As measured, unstrained TiB2 (P6/mmm) has a volume of 8.55 Å³/atom (diffraction).
Task: estimate the DFT (PBEsol) result for AlB2-type TiB2 (P6/mmm) (-0.75% uniaxial strain along [11-20]).
Answer: volume 8.3 Å³ per atom

Q: What does HSE06 hybrid DFT give for PtPbPO6 (#149)?
A: The volume is 11.6 Å³ per atom.

Q: What does r2SCAN meta-GGA give for ScTaO4 (#15)?
A: The volume is 11.0 Å³ per atom.

Q: What does PBEsol+D3(BJ) give for full-Heusler Ba2AuSb (remark: without LO-TO splitting)?
A: The highest zone-center phonon frequency is 113 cm⁻¹.